First-principles data

## Co2SnSe3S (#8)
r²SCAN results
largest site-resolved magnetic moment: 2.22 μB
J_s: 0.00 T
energy of the lowest non-ferromagnetic order relative to the ferromagnetic state: -146 meV per magnetic atom

## GdIr2 (Fd-3m)
GGA-PBE results
largest site-resolved magnetic moment: 6.99 μB
J_s: 1.49 T
magnitude of the spin polarization at the Fermi level: 10 %
energy of the lowest non-ferromagnetic order relative to the ferromagnetic state: 7 meV per magnetic atom
experiment: net moment 2.33 μB/atom (roughly, by magnetic measurements)

## Sr2CoMoO6 (#148)
r²SCAN+rVV10 results
largest site-resolved magnetic moment: 2.58 μB
J_s: 0.00 T

## AgMn(SeO3)2 (#2)
r²SCAN results
largest site-resolved magnetic moment: 3.30 μB
J_s: 0.00 T
energy of the lowest non-ferromagnetic order relative to the ferromagnetic state: -10 meV per magnetic atom

## Zn2Mn3O8 (C2/m)
GGA-PBE results
largest site-resolved magnetic moment: 2.44 μB
J_s: 0.00 T
energy of the lowest non-ferromagnetic order relative to the ferromagnetic state: -20 meV per magnetic atom

## Mn7Fe2Sb8 (#8)
r²SCAN results
largest site-resolved magnetic moment: 3.92 μB
J_s: 1.04 T
magnitude of the spin polarization at the Fermi level: 11 %
energy of the lowest non-ferromagnetic order relative to the ferromagnetic state: 11 meV per magnetic atom

## SrLaCoFeO6 (#148)
r²SCAN+U results
largest site-resolved magnetic moment: 3.73 μB
J_s: 0.61 T
energy of the lowest non-ferromagnetic order relative to the ferromagnetic state: 58 meV per magnetic atom

## V3BC (#63)
r²SCAN results
largest site-resolved magnetic moment: 0.25 μB
J_s: 0.03 T
magnitude of the spin polarization at the Fermi level: 4 %

## K6Mn7Sb3O18 (P-1)
r²SCAN+U results
largest site-resolved magnetic moment: 4.23 μB
J_s: 0.00 T
energy of the lowest non-ferromagnetic order relative to the ferromagnetic state: -26.3 meV per magnetic atom

## antifluorite K2ReCl6
r²SCAN+rVV10 results
largest site-resolved magnetic moment: 1.81 μB
J_s: 0.00 T
energy of the lowest non-ferromagnetic order relative to the ferromagnetic state: -18 meV per magnetic atom
experiment: ordered moment 2.6 μB (for Re, neutron diffraction)

## NiMn2Cr3O8 (#166)
r²SCAN results
remark: the magnetic order is undecided
largest site-resolved magnetic moment: 3.86 μB
J_s: 0.32 T
magnitude of the spin polarization at the Fermi level: 65 %
energy of the lowest non-ferromagnetic order relative to the ferromagnetic state: -15 meV per magnetic atom

## K2NaOsO6 (#42)
r²SCAN results
largest site-resolved magnetic moment: 0.79 μB
J_s: 0.00 T
energy of the lowest non-ferromagnetic order relative to the ferromagnetic state: -1 meV per magnetic atom

## Fe2As (#38)
r²SCAN results
largest site-resolved magnetic moment: 2.92 μB
J_s: 0.52 T
magnitude of the spin polarization at the Fermi level: 49 %
energy of the lowest non-ferromagnetic order relative to the ferromagnetic state: -20.7 meV per magnetic atom
experiment: Fe2As (P4/nmm): ordered moment 2.05 μB (for Fe, 290 K, Fe II site)

## NaBaFe4As4 (#65)
r²SCAN results
largest site-resolved magnetic moment: 2.90 μB
J_s: 0.00 T
magnitude of the spin polarization at the Fermi level: 0.0 %
energy of the lowest non-ferromagnetic order relative to the ferromagnetic state: -250 meV per magnetic atom

## Ba2NiTcO6 (#166)
r²SCAN+U results
remark: the magnetic order is undecided
largest site-resolved magnetic moment: 1.68 μB
J_s: 0.26 T
energy of the lowest non-ferromagnetic order relative to the ferromagnetic state: 0.0 meV per magnetic atom

## GdBi2O4F (P2/m)
r²SCAN results
largest site-resolved magnetic moment: 6.89 μB
J_s: 0.00 T
energy of the lowest non-ferromagnetic order relative to the ferromagnetic state: -1 meV per magnetic atom

## Sc3Hf6Co2Ni6 (#162)
r²SCAN results
largest site-resolved magnetic moment: 1.30 μB
J_s: 0.00 T
magnitude of the spin polarization at the Fermi level: 0.0 %
energy of the lowest non-ferromagnetic order relative to the ferromagnetic state: -30 meV per magnetic atom

## ZrMn4Al8 (I4/mmm)
r²SCAN results
largest site-resolved magnetic moment: 2.66 μB
J_s: 0.58 T
magnitude of the spin polarization at the Fermi level: 42 %
energy of the lowest non-ferromagnetic order relative to the ferromagnetic state: 10 meV per magnetic atom

## KNaCr2S4 (Imma)
GGA-PBE results
largest site-resolved magnetic moment: 2.89 μB
J_s: 0.46 T
energy of the lowest non-ferromagnetic order relative to the ferromagnetic state: 26 meV per magnetic atom

## MnTcO4 (P-1)
r²SCAN+U results
largest site-resolved magnetic moment: 3.94 μB
J_s: 0.00 T
energy of the lowest non-ferromagnetic order relative to the ferromagnetic state: -42.2 meV per magnetic atom

## BaMn2SiP (#107)
r²SCAN results
largest site-resolved magnetic moment: 3.52 μB
J_s: 0.00 T
magnitude of the spin polarization at the Fermi level: 0.0 %
energy of the lowest non-ferromagnetic order relative to the ferromagnetic state: -235 meV per magnetic atom

## MnCo2B (Cmcm)
r²SCAN results
largest site-resolved magnetic moment: 3.17 μB
J_s: 1.75 T
magnitude of the spin polarization at the Fermi level: 16 %
energy of the lowest non-ferromagnetic order relative to the ferromagnetic state: 97 meV per magnetic atom

## MgCr3HfN5 (#2)
r²SCAN results
largest site-resolved magnetic moment: 2.36 μB
J_s: 0.00 T
energy of the lowest non-ferromagnetic order relative to the ferromagnetic state: -149 meV per magnetic atom

## GdPt3B (#99)
r²SCAN results
remark: the magnetic order is undecided
largest site-resolved magnetic moment: 7.00 μB
J_s: 0.00 T
magnitude of the spin polarization at the Fermi level: 0.0 %
energy of the lowest non-ferromagnetic order relative to the ferromagnetic state: -2 meV per magnetic atom

## Cr2VS4 (C2/m)
r²SCAN results
largest site-resolved magnetic moment: 2.62 μB
J_s: 0.00 T
energy of the lowest non-ferromagnetic order relative to the ferromagnetic state: -121.4 meV per magnetic atom

## A-site-ordered perovskite SrCu3Fe4O12
r²SCAN results
largest site-resolved magnetic moment: 3.16 μB
J_s: 0.79 T
magnitude of the spin polarization at the Fermi level: 77 %

## lanthanum orthoferrite (LaFeO3)
r²SCAN results
largest site-resolved magnetic moment: 3.80 μB
J_s: 0.00 T
energy of the lowest non-ferromagnetic order relative to the ferromagnetic state: -311 meV per magnetic atom
experiment: ordered moment 3.9 μB (orthorhombic perovskite, for Fe), saturation magnetisation 0.00829 T (orthoferrite (perovskite), 298 K, weak net moment of canted antiferromagnet)

## Ni2O3 (#148)
r²SCAN+U results
largest site-resolved magnetic moment: 1.55 μB
J_s: 0.51 T
energy of the lowest non-ferromagnetic order relative to the ferromagnetic state: 3.9 meV per magnetic atom

## Rb2Mn5Te6 (Imm2)
GGA-PBE results
largest site-resolved magnetic moment: 3.97 μB
J_s: 0.00 T
energy of the lowest non-ferromagnetic order relative to the ferromagnetic state: -373 meV per magnetic atom

## RbCuCoF7 (#6)
r²SCAN+U results
largest site-resolved magnetic moment: 3.05 μB
J_s: 0.00 T

## Ba2Cu2PdO5 (#65)
r²SCAN results
largest site-resolved magnetic moment: 0.48 μB
J_s: 0.00 T
magnitude of the spin polarization at the Fermi level: 0.0 %
energy of the lowest non-ferromagnetic order relative to the ferromagnetic state: -39.3 meV per magnetic atom

## Ti2Nb3Ni4Ir11 (#123)
r²SCAN results
largest site-resolved magnetic moment: 0.42 μB
J_s: 0.06 T
magnitude of the spin polarization at the Fermi level: 15 %
energy of the lowest non-ferromagnetic order relative to the ferromagnetic state: 0.0 meV per magnetic atom